Computed values

Mn5B2Si [I4/mcm] by r2SCAN meta-GGA -> magnetic moment 1.22 μB per atom; vs experiment: saturation moment per atom = 0.7662 μB (polycrystal, 5 K, SQUID magnetometry)